We ran DFT-HSE06 on CaWO4 in C2/c and found that its computed widest DOS gap near the Fermi level EF is 5.704 eV and its computed energy gap between occupied and unoccupied states is 5.704 eV.
As measured, GaHO2 (Pnma) has a volume of 8.21 Å³/atom (303 K, diffraction). When diaspore-type GaHO2 is calculated with DFT-r2SCAN, the mean atomic volume is 8.2 Å³ per atom.
When S replacing Te (next to 6 Bi) in Bi2GeSnTe5 in #160 (1 in 20) is calculated with DFT (LDA) (remark: doubtful: it includes the strain energy of another functional's geometry), the substitution energy E_sub is -0.28 eV.
Measurements on the (110) surface of O2Ti (P42/mnm) find an ionisation energy of 8 eV ((110) face). We ran DFT-HSE06 on the (110) facet of rutile O2Ti in #136 (9.8 Å film) and found that its VBM depth below vacuum is 8.34 eV.